{"formula": "AgIn2AsTe2", "sg": "I-4m2", "xc": "r2SCAN+rVV10", "bulk modulus B [GPa]": 49}
{"formula": "Fe2O3", "sg": "Cmc21", "xc": "r2SCAN+U", "bulk modulus B [GPa]": 58, "experiment": "Fe2O3 (hematite, R-3c): bulk modulus = 202.7 GPa (polycrystal, 298 K, isothermal, ultrasonic interferometry)"}
{"formula": "Li₂Ti₄C₅", "sg": "P-3m1, trigonal", "xc": "DFT-PBEsol", "bulk modulus B [GPa]": 137}
{"formula": "AgPa₃N₄S₂", "sg": "R3m, rhombohedral", "xc": "DFT-r2SCAN", "bulk modulus B [GPa]": 132}
{"formula": "magnesium hexafluorogermanate", "sg": "R-3, rhombohedral", "xc": "DFT-r2SCAN", "bulk modulus B [GPa]": 31}
{"formula": "RuRh2Si4", "sg": "I41/a", "xc": "DFT-r2SCAN", "bulk modulus B [GPa]": 205}
{"formula": "Ca₉MnO₈(AsO₄)₂", "sg": "R-3m, rhombohedral", "xc": "r2SCAN+U+rVV10", "bulk modulus B [GPa]": 108}
{"formula": "LiAl5S8", "sg": "F-43m", "xc": "DFT-r2SCAN", "bulk modulus B [GPa]": 83}
{"formula": "CaPd", "sg": "Cmcm", "xc": "DFT-PBEsol", "bulk modulus B [GPa]": 54}
{"formula": "Ir₄Ga₅P", "sg": "Pna2₁, orthorhombic", "xc": "DFT-PBEsol", "bulk modulus B [GPa]": 185}
{"formula": "Ti₃Mo₃Si₂", "sg": "R32, rhombohedral", "xc": "DFT-r2SCAN", "bulk modulus B [GPa]": 197}
{"formula": "LiTiNbO₅", "sg": "Cmc2₁, orthorhombic", "xc": "DFT-r2SCAN", "bulk modulus B [GPa]": 136}
{"formula": "Cs₆TaVTe₈", "sg": "Pmn2₁, orthorhombic", "xc": "r2SCAN+rVV10", "bulk modulus B [GPa]": 14}
{"formula": "TiGeVO₆", "sg": "P4₂nm, tetragonal", "xc": "r2SCAN+U", "bulk modulus B [GPa]": 232}
{"formula": "zirconium monoboride", "sg": "R-3m, rhombohedral", "xc": "DFT-r2SCAN", "bulk modulus B [GPa]": 157}
{"formula": "B₆C", "sg": "C2/m, monoclinic", "xc": "DFT-r2SCAN", "bulk modulus B [GPa]": 221}
{"formula": "FeNiGe₂P₆", "sg": "C2, monoclinic", "xc": "DFT-r2SCAN", "bulk modulus B [GPa]": 118}
{"formula": "Sc₄AlB₆", "sg": "Cmmm, orthorhombic", "xc": "DFT-r2SCAN", "bulk modulus B [GPa]": 155}
{"formula": "PbSb₄Te₄", "sg": "P-3m1, trigonal", "xc": "DFT-r2SCAN", "bulk modulus B [GPa]": 28}
{"formula": "Nb₂Co₂InBi", "sg": "I-42d, tetragonal", "xc": "r2SCAN+rVV10", "bulk modulus B [GPa]": 161}
{"formula": "Hf₂V₃Si", "sg": "P6₃/mmc, hexagonal", "xc": "DFT-r2SCAN", "bulk modulus B [GPa]": 128}
{"formula": "Cu₃Zn", "sg": "Pm-3m, cubic", "xc": "DFT-r2SCAN", "bulk modulus B [GPa]": 149}
{"formula": "Be₂SiS₄", "sg": "I-4, tetragonal", "xc": "r2SCAN+rVV10", "bulk modulus B [GPa]": 73}
{"formula": "TaCo₄Ga₃", "sg": "P4/mmm, tetragonal", "xc": "DFT-r2SCAN", "bulk modulus B [GPa]": 184}
{"formula": "Zr₆ON₂", "sg": "Pnnm, orthorhombic", "xc": "DFT-r2SCAN", "bulk modulus B [GPa]": 164}
{"formula": "La₂IrO₆", "sg": "P2₁/c, monoclinic", "xc": "DFT-r2SCAN", "bulk modulus B [GPa]": 81}
{"formula": "Li3B5O8(OH)2", "sg": "P41212", "xc": "DFT-r2SCAN", "bulk modulus B [GPa]": 77}
{"formula": "LiNiCr(PO₄)₂", "sg": "Cm, monoclinic", "xc": "r2SCAN+U", "bulk modulus B [GPa]": 130}
{"formula": "TiSn", "sg": "P6₃/mmc, hexagonal", "xc": "DFT-r2SCAN", "bulk modulus B [GPa]": 87}
{"formula": "orpiment (arsenic(III) sulfide)", "xc": "r2SCAN+rVV10", "bulk modulus B [GPa]": 21, "experiment": "bulk modulus = 13.3 GPa (monoclinic alpha (orpiment), 300 K, high-pressure powder XRD)"}
{"formula": "Nd₇ThB₄₈", "sg": "I4/mmm, tetragonal", "xc": "DFT-r2SCAN", "bulk modulus B [GPa]": 184}
{"formula": "CdAl₃SiN₅", "sg": "P2₁, monoclinic", "xc": "r2SCAN+rVV10", "bulk modulus B [GPa]": 205}